When Fe$_{2}$AgAl$_{3}$ (P4/mmm, tetragonal) is calculated with DFT-PBEsol, the average volume per atom is 12.9 Å^3/atom.
When WRh$_{3}$ (Pmmn, orthorhombic) is calculated with rev-vdW-DF2, the computed bandgap is 0.00 eV.
We ran DFT-r2SCAN on a neutral C interstitial in Ru2Co3NiAl6 (Pmmm) (24-atom cell) and found that its density of states within about 0.4 eV of the Fermi energy is 0.310 states/eV per atom, its spin polarization P close to the Fermi level is 23.30 %, its net spin magnetic moment per cell is 3.525 Bohr magnetons and its maximum site-projected spin moment is 0.845 Bohr magnetons.
We ran DFT-PBEsol on Y$_{8}$As$_{3}$Te$_{4}$Se (R-3m, rhombohedral) and found that its density of states within about 0.4 eV of the Fermi energy is 0.384 states/eV per atom.
We ran DFT-r2SCAN on CdZnSiO$_{4}$ (P2/m, monoclinic) and found that its average volume per atom is 10.0 Å^3/atom.
We ran HSE03 on Sc$_{4}$RhAu$_{2}$Ag (11-20) (R-3m, rhombohedral) (thickness t = 4.7 Å) and found that its computed bandgap is 0.00 eV.
When Cd substituting for Bi in BiGaO3 (Pcca) (1 in 8) is calculated with DFT-r2SCAN, the ΔE$_{sub}$ is 1.72 eV.
When $\mathrm{Cd_{Au}}$ in BaMgAu$_{2}$Ga (I-4m2, tetragonal) (1 of 10 replaced) is calculated with DFT-r2SCAN, the lattice parameter along the a axis is 4.498 Å, the lattice constant c is 12.01 Å, the average nearest-neighbor distance at the 5-coordinate dopant site is 2.849 Å and the volume change per atom is 1.231 %.
We ran DFT-r2SCAN on In substituting for Mg in MgZn3Ga2 (Immm) (1 in 6) and found that its ΔE$_{sub}$ is 1.04 eV.
When Mg$_{2}$MnNi$_{3}$ (P6$_{3}$/mmc, hexagonal) is calculated with DFT-PBEsol, the magnetic moment per atom is 0.61 μB/atom.
We ran DFT-r2SCAN on a neutral V_Cr center in TiCrIr6 (P4/mmm) (32-atom cell, from the pure elements) and found that its energy of formation is 3.02 eV.
We ran DFT-r2SCAN on $\mathrm{B_{Si}}$[0] in Ni$_{6}$BSi$_{2}$ (P31m, trigonal) (calculated in a cell of 27 atoms) and found that its average outward displacement of the defect's nearest neighbors is -0.132 Å and its max. displacement of host atoms is 0.297 Å.
When MgScS$_{2}$ (R-3m, rhombohedral) is calculated with DFT-PBEsol, the computed bandgap is 0.00 eV.
When Hg$_{2}$ZnSe$_{3}$ (11-20) (P3m1, trigonal) (thickness t = 6.3 Å) is calculated with DFT-r2SCAN, the ionization potential is 5.68 eV.
When $\mathrm{Cl_{N}}$ (site 2 of 2) in orthorhombic MgSiN$_{2}$ (1 of 16 replaced) is calculated with DFT-HSE06, the computed largest gap near E$_{F}$ is 2.906 eV and the computed E$_{gap}$ (HOMO-LUMO) is 2.042 eV. Measurements on undoped MgSiN2 (wurtzite-type superstructure, orthorhombic, Pna21) find a band gap of 5.6 eV (powder, X-ray absorption and emission spectroscopy).
We ran DFT-HSE06 on Fe$_{3}$Ir (R-3m, rhombohedral) and found that its density of states within about 0.2 eV of the Fermi energy is 0.246 states/eV per atom, its spin polarization P close to the Fermi level is 12.36 % and its maximum site-projected spin moment is 3.142 Bohr magnetons.